Calculations on ZrRhCoAl intermetallic in F-43m with rev-vdW-DF2 (remark: not the ground state) yield a formation enthalpy of -0.7 eV per atom.
With SevenNet-0 (machine-learned potential), we obtain for Zr2N (zirconium nitride) in P42/mnm a formation enthalpy of -1.2 eV per atom.
Calculations on Sc6InAgZn4 intermetallic in I4/mmm with r²SCAN+SOC yield a formation enthalpy of -0.4 eV per atom.
With LDA, we obtain for ordered MgS0.25Se0.25Te0.5 in Amm2 a formation enthalpy of -1.1 eV per atom.
With r²SCAN, we obtain for ordered GaP0.6As0.4 in R3m a formation enthalpy of -0.5 eV per atom.
With HSE, we obtain for ordered Hg0.25Mg0.25Zn0.5Se0.25Te0.75 in Pm a formation enthalpy of -0.7 eV per atom.
With GGA-PBEsol, we obtain for AuCu intermetallic in Pm-3m a formation enthalpy of -0.1 eV per atom. Experiment gives AuCu (P4/mmm) a formation enthalpy of -18 kJ/mol, or -0.0932 eV per atom (at 320 K, by liquid tin solution calorimetry).
With RPA@r²SCAN, we obtain for Li2LaAlO4 in I-42m a formation enthalpy of -3.0 eV per atom.